Simulation summary

Task: estimate the hybrid DFT (HSE06) result for Mn2Si2Y (Fmmm).
Answer: net magnetic moment 1.57 μB/atom

Q: What does DFT (PBEsol) give for CaCoAgGe2 (F222)?
A: The net magnetic moment is 0.21 μB/atom.

Q: What does r2SCAN+rVV10 give for AgNi2AlO4 (I-42m) (+2.4% biaxial strain in the (110) plane, other dimensions held)?
A: The net magnetic moment is 0.50 μB/atom.

Task: estimate the DFT (r2SCAN) result for cubic Co$_{3}$InN (No. 221).
Answer: net magnetic moment 0.66 μB/atom

Task: estimate the HSE06+D3(BJ) result for monoclinic CuAg$_{3}$Br$_{4}$Cl$_{4}$ (No. 12).
Answer: net magnetic moment 0.18 μB/atom

Experimentally, CrPt3 (Pm-3m) has a net moment of 0.63 μB/atom (from the magnetisation, on an annealed alloy).
Task: estimate the DFT (r2SCAN) result for L12 CrPt$_{3}$ (+1.5% biaxial strain in the (001) plane, other dimensions held).
Answer: net magnetic moment 0.76 μB/atom

Task: estimate the SCAN+rVV10 result for trigonal CaRuNiO$_{6}$ (No. 149) (on the lattice of BaRuNiO6).
Answer: net magnetic moment 0.22 μB/atom

Task: estimate the WC result for hexagonal SrNi$_{2}$Cu$_{3}$ (No. 191) (on the lattice of SrNi2Zn3).
Answer: net magnetic moment 0.00 μB/atom

Q: What does DFT (PBEsol) give for Co7In (Fm-3m) (on the lattice of Rh7In)?
A: The net magnetic moment is 1.46 μB/atom.

Q: What does r2SCAN+rVV10 give for rhombohedral MgVI$_{4}$ (No. 166) (+1.2% uniaxial strain along [11-20])?
A: The net magnetic moment is 0.50 μB/atom.

Q: What does LAK give for tetragonal BaCrNiAs$_{2}$ (No. 119) (at 4 GPa) (remark: doubtful)?
A: The net magnetic moment is 0.40 μB/atom.

Q: What does DFT (PBEsol) give for rhombohedral FrIrF$_{6}$ (No. 148)?
A: The net magnetic moment is 0.25 μB/atom.

Q: What does rMS-RPBEl give for orthorhombic CoNi$_{2}$ (No. 69)?
A: The net magnetic moment is 1.04 μB/atom.

Q: What does hybrid DFT (HSE06) give for tetragonal IrCo$_{2}$Ga$_{3}$ (No. 123)?
A: The net magnetic moment is 0.36 μB/atom.

Task: estimate the DFT (PBEsol) result for cubic NbMn$_{4}$Cd (No. 216) (on the lattice of NbMn4In).
Answer: net magnetic moment 0.42 μB/atom

Q: What does hybrid DFT (HSE06) give for orthorhombic Co$_{4}$Ni (No. 71) (+2.4% biaxial strain in the (100) plane)?
A: The net magnetic moment is 1.76 μB/atom.